Calculations on the (010) surface of MoRuGe4 [P21/m] (5.2 Å film) with GGA-PBEsol yield a density of states within about 0.2 eV of the Fermi energy of 0.520 states/eV per atom.
Calculations on TlGaO2 [Ima2] with HSE03 yield a calculated largest gap near EF of 3.156 eV and a calculated gap between the highest occupied and lowest unoccupied levels of 3.156 eV.
With PET-OMat-S+D3(BJ) (machine-learned potential), we obtain for 1T-zirconium(IV) sulfide [P-3m1] a bulk elastic modulus of 41 GPa. As measured, it has a bulk modulus of 32.7 GPa (powder, synchrotron XRD without pressure medium).
With PBEsol+DMFT, we obtain for the (110) surface of MnRhNiGa [F-43m] (6.2 Å film) a maximum dynamically screened moment of a d shell in the paramagnetic state of 4.003 Bohr magnetons and a largest instantaneous d-shell magnetic moment of 4.089 Bohr magnetons.
Calculations on BaSrCuO3 [C2/c] with MACE-MPA-0 (machine-learned potential) yield a bulk elastic modulus of 88 GPa.
With GGA-PBEsol, we obtain for Sn incorporated on the Ga sublattice (site 2 of 2) in GaAl3As4 (gallium aluminum arsenide) [P3m1] (dopant: Sn, 25%) a calculated largest gap near EF of 0.250 eV and a calculated gap between the highest occupied and lowest unoccupied levels of 0.000 eV. Measurements on undoped Ga0.25Al0.75As (alloy, F-43m) find a band gap of 2.0 eV (300 K, indirect, Schottky barrier photoresponse).
With GGA-PBEsol, we obtain for NbSi2C3 [Imm2] a softest optical mode frequency at q = 0 (negative if unstable) of 159.0 cm⁻¹.
With r²SCAN+D3(BJ), we obtain for a two-dimensional structure of ScSeCl [Pmmn] (number of layers: 1) an E_vac − E_CBM of 4.57 eV.
Calculations on the (10-10) surface of TaCrAlC [P63mc] (5.1 Å film) with AM05 (remark: doubtful: it includes the strain energy of another functional's geometry) yield a surface energy γ of 3.04 J m-2.
With HSE, we obtain for the (100) surface of Ni4Cu3Zn [I4/mmm] (9.9 Å film) (remark: doubtful: it includes the strain energy of another functional's geometry) a surface energy γ of 1.73 J m-2.
Calculations on a (0001) film of Ti6Al2O (about 9 Å thick (on the ordered crystal's own axes), with Hf for the outermost Ti) with GGA-PBEsol yield an electron work function of 4.39 eV.
With r²SCAN, we obtain for Lu substituting for La (next to 10 Ge and 2 Pt) in La2PtGe3 [Pmm2] (1 in 8) a unit-cell parameter a of 4.265 Å, a b-axis lattice constant of 4.428 Å, a cell length c of 7.276 Å, an average of the 12 shortest interatomic distances from the doping site of 3.243 Å and a relative change in volume per atom of -1.717 %.